First-principles data

crystal  space group  method  result  measured
GeIBr  Pnma, no. 62  r²SCAN  electronic permittivity 5.89  -
cesium calcium lutetium fluoride CsCaLuF₆  F4̄3m, no. 216  r²SCAN  electronic permittivity 2.10  -
LiSCN  Pnma  r²SCAN  electronic permittivity 3.31  -
Ca2ScAsO6  R-3  HSE06  electronic permittivity 3.74; lowest optical vibration at Γ 68 cm⁻¹; highest vibration at Γ, with the longitudinal shift 821 cm⁻¹; mean frequency of the polar vibrations 135 cm⁻¹  -
NaTl3Se4  P4/mcc  r²SCAN  electronic permittivity 9.42  -
BaGa₂O₃S  Imm2, no. 44  r²SCAN  electronic permittivity 3.77; lowest optical vibration at Γ 68 cm⁻¹; highest vibration at Γ, with the longitudinal shift 809 cm⁻¹; mean frequency of the polar vibrations 106 cm⁻¹  -
Sb₂SiO₅  C2/c, no. 15  r²SCAN  electronic permittivity 3.44; lowest optical vibration at Γ 25 cm⁻¹; highest vibration at Γ, with the longitudinal shift 1100 cm⁻¹; mean frequency of the polar vibrations 65 cm⁻¹  -
potassium strontium tantalum oxide KSr₃TaO₆  R3̄c, no. 167  r²SCAN  electronic permittivity 3.64; lowest optical vibration at Γ 71 cm⁻¹; highest vibration at Γ, with the longitudinal shift 693 cm⁻¹  -
lead magnesium tungsten oxide Pb₂MgWO₆  R3, no. 146  HSE06  electronic permittivity 5.32; lowest optical vibration at Γ 47 cm⁻¹; highest vibration at Γ, with the longitudinal shift 843 cm⁻¹  -
CsTlI₂F₄  R3̄m, no. 166  r²SCAN  electronic permittivity 3.29; lowest optical vibration at Γ 7 cm⁻¹; highest vibration at Γ, with the longitudinal shift 489 cm⁻¹  -
NaLi2AlF6  R-3  r²SCAN  electronic permittivity 1.88  -
potassium gold niobium oxide K₂AuNbO₄  Amm2, no. 38  r²SCAN  electronic permittivity 4.85  -
CaF2  Fm-3m  HSE06  electronic permittivity 2.10; lowest optical vibration 245 cm⁻¹; top vibration frequency 469 cm⁻¹  electronic permittivity 2.02 (295 K, infrared reflectivity)
thallium lead chloride TlPbCl₃  Cmcm, no. 63  r²SCAN  electronic permittivity 4.25  -
Bi2MoO6  Fmm2  HSE06  electronic permittivity 5.05; lowest optical vibration at Γ 48 cm⁻¹; highest vibration at Γ, with the longitudinal shift 912 cm⁻¹  -
KScTe2  R-3m  r²SCAN  electronic permittivity 7.02; lowest optical vibration 93 cm⁻¹; highest vibration at Γ, with the longitudinal shift 248 cm⁻¹; largest principal refractive index 2.83; largest principal Born charge of Sc 4.52 e  -